DFT results

Crystal; Symmetry; Functional; Atomic volume [Å^3/atom]; experimental value
Cs2Rb2Au7Sn2; R3m; PET-OMat-S (machine-learned potential); 32.4; -
tetragonal Ag1 Be1 P1; P4/nmm, tetragonal; PET-OMat-S (machine-learned potential); 14.6; -
AlTaO4; C2/m; PBE; 12.1; volume 11.73 Å³/atom (diffraction)
trigonal Al3 In1 N9 Sc3 Y2; P31m, trigonal; PBEsol; 11.1; -